Calculated properties

Calculations on KIrS<sub>2</sub> (11-20) [P-3m1] (film thickness 3.7 Å) with MS-PBEl yield an electron affinity of 2.55 eV.

With HSE06, we obtain for Ag<sub>2</sub>SnS<sub>2</sub>Se (100) [Cmc2<sub>1</sub>] (film thickness 12.2 Å) an electron affinity of 4.10 eV.

With r2SCAN, we obtain for Pb<sub>2</sub>SnSSe<sub>2</sub> (100) [Imm2] (film thickness 4.2 Å) an electron affinity of 3.21 eV.

With r²SCAN+D3(BJ)-ATM, we obtain for Rb<sub>2</sub>Na<sub>3</sub>Br<sub>5</sub> (010) [C2/m] (film thickness 8.9 Å) an electron affinity of 1.56 eV.

With HISS, we obtain for YLuO<sub>3</sub> (0001) [R-3] (film thickness 5.0 Å) an electron affinity of 0.88 eV.

With HSE06, we obtain for the (110) surface of Ba2EuReO6 [Fm-3m] (8.9 Å film) (remark: not the ground state; doubtful) an electron affinity of 3.18 eV.

Calculations on MgGeN<sub>2</sub> (110) [I-42d] (film thickness 5.0 Å) with rMS-RPBEl yield an electron affinity of 3.13 eV.

Calculations on a neutral sulfur vacancy defect (VS) (next to 1 As and 2 In) in a sheet of InAsS<sub>3</sub> (supercell of 20 atoms) with SCAN (remark: doubtful) yield an electron affinity of 4.64 eV.

With HSE12, we obtain for M-type TaTbO4(010) (thickness t = 10.9 Å) an electron affinity of 2.49 eV.

Calculations on MgHg<sub>2</sub>ZnS<sub>4</sub> (11-20) [R3m] (film thickness 4.0 Å) with PBEsol yield an electron affinity of 3.63 eV.

With HSE06, we obtain for the (110) surface of Na5H4F [C2/m] (9.5 Å film) an electron affinity of 1.05 eV.

Calculations on Sr<sub>2</sub>HfPbO<sub>6</sub> (010) [P2<sub>1</sub>/c] (film thickness 11.8 Å) with HSE06 yield an electron affinity of 3.66 eV.

Calculations on substitutional tantalum on the molybdenum site (TaMo) in a sheet of MgTeMoO<sub>6</sub> (1 of 4 replaced) with HSE06 yield an electron affinity of 7.51 eV.

Calculations on LiCdPSe<sub>4</sub> (100) [I-4] (film thickness 15.4 Å) with r²SCAN+D3(BJ) yield an electron affinity of 3.89 eV.

Calculations on La<sub>2</sub>PdO<sub>2</sub> (100) [I4/mmm] (film thickness 3.9 Å) with AM05 yield an electron affinity of 1.97 eV.

With PBEsol, we obtain for Al<sub>2</sub>PSb (110) [I-42d] (film thickness 8.2 Å) an electron affinity of 4.38 eV.

With SOGGA, we obtain for CaSn<sub>2</sub>Te<sub>3</sub> (11-20) [P-3m1] (film thickness 4.5 Å) an electron affinity of 3.19 eV.

Calculations on Bi<sub>2</sub>Te<sub>2</sub>Se (010) [P2<sub>1</sub>/m] (film thickness 6.5 Å) with r2SCAN (remark: doubtful: the cell's symmetry or starting geometry may have kept it from a lower structure) yield an electron affinity of 4.63 eV.

With mBEEF, we obtain for Mg<sub>2</sub>Cd<sub>3</sub>S<sub>4</sub>Te (11-20) [R3m] (film thickness 8.3 Å) an electron affinity of 3.91 eV.

With PBEsol, we obtain for Cd<sub>5</sub>ZnSe<sub>6</sub> (10-10) [P31m] (film thickness 12.8 Å) an electron affinity of 4.41 eV.

Calculations on a two-dimensional crystal of CoCl<sub>3</sub> with PBEsol yield an electron affinity of 5.26 eV.

Experiment gives CdS (P63mc) an electron affinity of 4.8 eV (single crystal, photoemission). With PBEsol, we obtain for CdS (010) [Pmmn] (film thickness 12.7 Å) an electron affinity of 4.43 eV.

With mBEEF, we obtain for KLiCu<sub>2</sub>Cl<sub>4</sub> (001) [I222] (film thickness 12.0 Å) (remark: doubtful: the result may owe much to the strain of another method's geometry) an electron affinity of 2.79 eV.

With LDA, we obtain for a two-dimensional crystal of CoTeI [P2<sub>1</sub>/m] (2-layer) an electron affinity of 4.52 eV.

With HSE06, we obtain for NaMg<sub>2</sub>AlSe<sub>4</sub> (100) [I-42m] (film thickness 9.4 Å) an electron affinity of 3.70 eV.

With optB88-vdW, we obtain for RbSnInCl<sub>6</sub> (11-20) [P312] (film thickness 7.0 Å) an electron affinity of 3.48 eV.

With r²SCAN+D3(BJ), we obtain for a two-dimensional crystal of LaH<sub>2</sub>Cl [R-3m] (2-layer) an electron affinity of 3.84 eV.

With HSE06@PBE, we obtain for CuPt-ordered In<sub>2</sub>PAs (11-20) (film thickness 6.3 Å) an electron affinity of 4.29 eV.

Calculations on BaZrO<sub>3</sub> (11-20) [R-3c] (film thickness 8.9 Å) with PBEsol yield an electron affinity of 2.30 eV.

With PBEsol, we obtain for InAl<sub>2</sub>As<sub>2</sub>Sb (100) [I-4m2] (film thickness 4.2 Å) an electron affinity of 3.72 eV.

Calculations on Lu<sub>2</sub>MoO<sub>6</sub> (101) [I-42m] (film thickness 3.9 Å) with r2SCAN yield an electron affinity of 3.15 eV.

Calculations on a (001) film of MgZrN2 (about 11 Å thick ({11-20} on the underlying hexagonal axes), with Cd for the outermost Mg) with SCAN+rVV10 yield an electron affinity of 2.47 eV.